Simulation summary

Calculations on Mo17O47 (No. 10) with MACE-MPA-0 (machine-learned potential) (remark: without LO-TO splitting) yield a top zone-centre optical mode of 788 1/cm.

Calculations on PdNiGe2 (No. 11) (at p = 3 GPa) with r2SCAN meta-GGA yield an average volume per atom of 14.5 Å^3/atom.

With HSE06 hybrid DFT, we obtain for MoIrNi (No. 11) a compression modulus of 305 GPa.

With vdW-DF, we obtain for Ti2BiSb3 (Fmm2) an average volume per atom of 24.4 Å^3/atom.

With DFT (PBEsol), we obtain for ordered Mg0.25Cd0.25Zn0.5Se0.5S0.5 (No. 8) a frequency of the lowest Γ-point optical mode (negative values denote imaginary frequencies) of 39.55 1/cm, a mean clamped-ion dielectric constant of 6.169 and a direction-averaged n(0) of 2.484.

With PBEsol+SOC, we obtain for ordered BaCuCrTe0.5S2.5 (No. 6) a magnetic moment of 0.50 Bohr magnetons per atom.

Calculations on Ga5N2As3 (No. 160) with r2SCAN meta-GGA yield an average volume per atom of 18.0 Å^3/atom.

With HSE06+D3(BJ), we obtain for C10H5FN2 (No. 2) (at p = 1.5 GPa) (remark: doubtful: the cell isn't fully relaxed) an average volume per atom of 10.1 Å^3/atom. In experiments on C10H5FN2 (P-1) at ambient pressure, the volume is 11.77 Å³/atom (293 K, diffraction).

Calculations on YFeCd5 (No. 123) (under biaxial strain of +1.6% in the (110) plane, other dimensions fixed) with PBEsol+DMFT (remark: not the ground state) yield a highest long-lived on-site d-electron moment in the paramagnetic (PM) phase of 2.227 Bohr magnetons and a maximum short-time (τ = 0) d-shell moment of 2.435 Bohr magnetons.

With AM05+SOC, we obtain for MnHg3Se4 (No. 215) (under biaxial strain of +1% in the (111) plane, other dimensions fixed) a magnetic moment of 0.62 Bohr magnetons per atom.

Calculations on Ta6IrRh (No. 200) with HISS+SOC yield a D(E) averaged from about 0.2 eV below to about 0.2 eV above E_F of 0.259 states/eV per atom.

With PET-OMat-S (machine-learned potential), we obtain for NiCuAl4 (No. 156) a formation energy of -0.18 eV/atom.